Simulation summary

When CdBeSeTe in P3m1 is calculated with LDA, the volume is 24.1 Å³ per atom.
When Cd2TeS in P-4m2 is calculated with LDA, the volume is 27.9 Å³ per atom.
When D022 NbAl3 is calculated with PBEsol, the volume is 15.7 Å³ per atom.
When TaC (Fm-3m) is measured, the volume is 11.04 Å³/atom (diffraction). We ran PBEsol on B1 TaC and found that its volume is 10.9 Å³ per atom.
Experiment gives YAuGe (P63mc) a volume of 20.52 Å³/atom (diffraction). When YAuGe (yttrium gold germanide) in P63mc is calculated with SevenNet-0 (machine-learned potential), the volume is 21.4 Å³ per atom.
When Pt7Li (Fm-3m) is measured, the volume is 14.41 Å³/atom (diffraction). When intermetallic Pt7Li in Fm-3m is calculated with GFN1-xTB (tight binding), the volume is 15.6 Å³ per atom.
As measured, CuZn (Pm-3m) at ambient pressure has a volume of 12.77 Å³/atom (diffraction). When β-brass (CuZn) (external pressure of 12 GPa) is calculated with r²SCAN, the volume is 11.6 Å³ per atom.
We ran PET-OMAD-S (machine-learned potential) on xenotime-type ScAsO4 and found that its volume is 11.7 Å³ per atom.